ScNiBN (P4/nmm); PBE; total magnetic moment per atom 0.00 μ_B/atom
Cu4Mn3O8 (C2/m); PBE; calculated smallest direct band-gap energy E_g,dir 0.37 eV
orthorhombic Ba2Si (Pnma); r2SCAN+rVV10; E_form -0.47 eV/atom [expt.: formation enthalpy -107 kJ/mol (powder, Knudsen effusion vapour pressures)]
rhombohedral Be4TaC3 (R-3m); r²SCAN; E_form -0.37 eV/atom
monoclinic Mn2ScO6H (Cm); r2SCAN+rVV10; ρ_calc 4.52 g/cm^3; decomposition energy ΔE_d (compound minus competing phases) -4 meV per atom; E_coh 5.46 eV/atom
CsOsO4 (I41/a); r²SCAN; calculated smallest direct band-gap energy E_g,dir 0.71 eV
monoclinic Hg2Au5P6 (C2/m); r2SCAN+rVV10; E_form -0.12 eV/atom
Fe2O(PO4) (C2/c); HSE06; calculated energy band gap 0.00 eV